Calculated properties

CuAgBr2 (P-4m2) was studied in MS0 (remark: doubtful: the cell and its end members may not have kept one structure), where its mixing enthalpy with respect to F-43m CuBr and F-43m AgBr equals 7.327 meV per atom.
NiGa2Se4 (I-42m) was studied in LDA, where its density of states N(E) averaged over approximately EF ± 0.4 eV equals 0.761 states/eV per atom and its maximum local spin moment equals 0.000 μ_B.
MoSbBi (I4/mmm) (+1.5% biaxial strain in the (001) plane) was studied in rVV10, where its energy relative to the unstrained structure equals 3.552 meV per atom and its average in-plane normal stress (+ tensile, − compressive) equals 1.475 GPa.
BaSi (Imma) (lattice parameters set to BaAl values) was studied in PBEsol, where its mean nearest-neighbor separation equals 3.016 Å and its mean bond length between the Si site and its 2 nearest neighbours equals 2.467 Å.
Within LDA, Re4CoNiSn6 (Immm) is found to have a density of states N(E) averaged over approximately EF ± 0.4 eV of 0.710 states/eV per atom.
SrGeTa2O8 (C2/m) was studied in mBEEF (remark: doubtful), where its mh* (harmonic average over directions) equals 2.163 m₀.
Y3AlO (Pm-3m) was studied in LDA, where its density of states N(E) averaged over approximately EF ± 0.2 eV equals 0.507 states/eV per atom.
KAuTe2 (P4/mbm) (on the lattice of KAuSe2) was studied in PBEsol, where its min. optical phonon freq. at Γ (imag. as negative) equals 30.10 cm⁻¹.
Within SevenNet-0+D3(BJ) (machine-learned potential), RbK4AuSb2 (R-3m) is found to have a volume per atom of 36.1 Å^3/atom.
BiSeBr (P21/m) was studied in rVV10 (remark: without LO-TO splitting), where its highest phonon wavenumber at q = 0 (without LO–TO splitting) equals 171 cm⁻¹. In the lab, BiSeBr (Pnma) shows a highest zone-centre phonon of 180 cm⁻¹ (film, Raman).
Within PBEsol, ordered Mg0.5Zn0.5Te (Pmc21) (+2.4% (100) biaxial strain) is found to have an εs of 9.9.
Ba3SiO5 (P-43m) was studied in rigid-ion Morse (force field), where its volume per atom equals 19.0 Å^3/atom. In experiments on Ba3SiO5 (I4/mcm), the volume is 16.62 Å³/atom (diffraction).
β1-Ni3Si was studied in PET-OMAD-S (machine-learned potential), where its min. optical phonon freq. at Γ (imag. as negative) equals 205.5 cm⁻¹.
FeNi3B2 (Fmm2) was studied in PBEsol (remark: not the ground state), where its bulk elastic modulus equals 268 GPa.
Within HSE06, TiMo3C2P2 (P3m1) is found to have a min. optical phonon freq. at Γ (imag. as negative) of 105.5 cm⁻¹.
Within Stillinger-Weber (force field), ordered Cd0.2Hg0.8Se (Imm2) is found to have a G_Hill of 20.95 GPa, a VRH-averaged elastic modulus E of 55.40 GPa, an isotropic Poisson ratio (VRH) of 0.322, a longitudinal acoustic velocity (polycrystalline average) of 3.211 km s⁻¹, a transverse sound velocity vt of the polycrystalline aggregate of 1.644 km s⁻¹ and a Debye temperature ΘD from the average sound velocity of 180.4 K.
Within r2SCAN, Ti6HfAl (P-6m2) (+0.5% (0001) biaxial strain) is found to have a calculated energy gap of 0.00 eV.
Within HISS, Mg5Cu3 (Cmmm) (lattice parameters set to Mg5Au3 values) is found to have a calculated energy gap of 0.00 eV.
SrGa2Te4 (Cccm) was studied in MS0, where its volume per atom equals 33.7 Å^3/atom. In the lab, SrGa2Te4 (Cccm) shows a volume of 32.54 Å³/atom (diffraction).
Within PET-MAD-S 1.6 (machine-learned potential), Ca3Al2As4 (C2/c) (-1.2% (010) biaxial strain) is found to have an energy relative to the unstrained structure of 2.466 meV per atom and an average in-plane normal stress (+ tensile, − compressive) of -1.403 GPa.
Sc3NiAu2 (P4/mmm) (on the lattice of Sc3NiZn2) was studied in PBEsol, where its (ρλ)_c equals 9.814 10⁻¹⁶ Ω m².
TaRu (Cmmm) was studied in HSE06, where its density of states N(E) averaged over approximately EF ± 0.2 eV equals 0.628 states/eV per atom and its ⟨vF⟩ equals 5.380 10⁵ m/s.
ordered Hg0.25Zn0.75Se0.5Te0.5 (P3m1) (+3% axial strain in the [11-20] direction) was studied in PBEsol, where its calculated energy gap equals 0.00 eV.
AgCuZnGeTe4 (I-4) was studied in HSE12s, where its volume per atom equals 29.2 Å^3/atom.